Calculated properties

HSE06 run on HfZr₂Ti₃N₆ [P2/m], neutral V_Ti (site 2 of 2), 24 atoms per supercell finished: density of states within about 0.4 eV of the Fermi level = 0.268 states/eV per atom
r2SCAN run on Pd₂CuAs [Fm3̄m], Ni_Cu, sublattice concentration 1/8 finished: density of states within about 0.4 eV of the Fermi level = 0.427 states/eV per atom
MN12-SX run on Cs2SrF4 [I4/mmm] finished: calculated widest gap near the Fermi level = 7.085 eV, calculated gap between filled and empty levels = 7.085 eV
vdW-DF3-opt2 run on Ba₈CuGa₂ [C2/m], (110) slab, 10.8 Å thick film finished: work function = 2.5 eV
PBEsol run on Hf₁₀Ge₇ [P3̄1m], neutral V_Hf (site 3 of 3), 34 atoms per supercell finished: density of states within about 0.4 eV of the Fermi level = 0.576 states/eV per atom
HSE12s run on GaI2 [C2], (100) surface, 8.2 Å film (remark: doubtful: it includes the strain energy of another functional's geometry) finished: surface energy = 0.0 J/m²
PBEsol run on Zr₃Ti₂TaN₆ [C2/m], (010) slab, 14.0 Å thick film finished: work function = 3.0 eV
PBEsol run on RhAl8 [I4/mmm], (110) surface, 11.9 Å film finished: surface energy = 1.2 J/m²
r2SCAN run on CoTeBr [Pmmn], isolated sheet, 2-layer stack finished: work function = 6.0 eV
r2SCAN run on SnSe [I4/mmm], (110) surface, 6.0 Å film finished: ionization energy = 4.3 eV; vs experiment: SnSe (orthorhombic (GeS-type, Pnma)): ionisation energy = 4.92 eV ((100) face, XPS secondary cut-off)
HSE06+D3(BJ) run on HfSn₄Se₁₀ [C2/m], Sb_Se (site 4 of 5), sublattice concentration 1/20 finished: calculated widest gap near the Fermi level = 0.213 eV, calculated gap between filled and empty levels = 0.000 eV
HSE06 run on LiHTe [Pmc21], (110) surface, 7.4 Å film finished: calculated smallest direct gap = 3.705 eV
PBEsol run on Mg₂Au₄CuSn [R3̄m], (101̄0) slab, 5.3 Å thick film (remark: doubtful) finished: density of states within about 0.2 eV of the Fermi level = 0.392 states/eV per atom
HSE06 run on Ta2Mo [I4/mmm], neutral H interstitial, 27-atom cell finished: density of states within about 0.4 eV of the Fermi level = 0.729 states/eV per atom
rev-vdW-DF2 run on CaHfSiO₅ [C2/c], Lu_Ca, x_Lu = 25% finished: calculated widest gap near the Fermi level = 4.757 eV, calculated gap between filled and empty levels = 0.000 eV
LDA run on Sc₃BiTe₂ [Immm], (001) slab, 18.6 Å thick film finished: density of states within about 0.2 eV of the Fermi level = 0.807 states/eV per atom
DD-RSH-CAM run on Sr2ZrMnO6 [Fm-3m] (remark: not the ground state) finished: calculated band gap = 3.8 eV
HSE06 run on Ca6ZrSe8 [Fm-3m], neutral Se vacancy (5-fold site), 30-atom cell (remark: doubtful: the moment doesn't fit the electron count, so bands are partly filled on this k-mesh) finished: calculated widest gap near the Fermi level = 1.681 eV, calculated gap between filled and empty levels = 0.000 eV, net spin moment of the cell = 1.5 μB, largest spin moment on one atom = 0.215 μB
HSE06 run on beta-NaFeO2-type MgSnN₂, (100) slab, 8.9 Å thick film finished: surface energy = 1.7 J/m²
LDA run on PH₄I [P4/nmm], isolated sheet, 3-layer stack finished: electron affinity = 3.7 eV
PBEsol run on BaCoS₂O₈ [C2/m] finished: reflectance at 589 nm = 8.854 %, refractive index at 589 nm = 1.847, extinction coefficient at 589 nm = 0.005, refractive index at 193 nm = 1.987, extinction coefficient at 193 nm = 0.232
PET-OMat-S+D3(BJ) (machine-learned potential) run on TiSn₃S₆Se₂ [P3̄m1], neutral V_S (site 3 of 3), vs. pure elements, 36 atoms/cell finished: formation energy = 1.6 eV
PBEsol run on CaBiO2I [Cmcm], N substituting for O, 1 in 12 finished: net spin moment of the cell = 1 μB, largest spin moment on one atom = 0.479 μB
r2SCAN run on Ti4O5 [I4/m], Cd substituting for Ti, 25% Cd finished: density of states within about 0.4 eV of the Fermi level = 0.339 states/eV per atom
HISS+SOC run on CaGeSeO₆ [P312], (112̄0) slab, 7.3 Å thick film finished: ionization energy = 9.0 eV
r2SCAN run on inverse Heusler Mn2CoGe [F-43m], Ni substituting for Ge, 1 in 8 (remark: doubtful: the average over energy may be far from the value at the Fermi level itself, and can even change the other way) finished: density of states within about 0.4 eV of the Fermi level = 0.420 states/eV per atom, spin polarisation near the Fermi level = -0.03 %
SOGGA run on Ga₅PAs₂Sb₂ [I4̄m2], (100) slab, 6.2 Å thick film (remark: doubtful: it includes the strain energy of another functional's geometry) finished: surface energy = 0.7 J/m²
r²SCAN+rVV10+SOC run on Hf₂Ti₂SnS₁₀ [C2/m], isolated sheet, 2-layer stack finished: ionization energy = 6.6 eV
HISS run on BaAuGa [P2₁3], (001) slab, 6.9 Å thick film finished: electron affinity = 2.8 eV
r2SCAN run on HfCoSi [Pnma], (001) surface, 3.5 Å film finished: work function = 3.6 eV
r²SCAN+D4 run on In₆AlAs₂Sb₅ [Cm], neutral V_In (site 4 of 6), vs. pure elements, 42 atoms/cell finished: formation energy = 2.6 eV
HSE06 run on CrB-type SrGe, (001) slab, 18.6 Å thick film (remark: doubtful: it includes the strain energy of another functional's geometry) finished: surface energy = 0.6 J/m²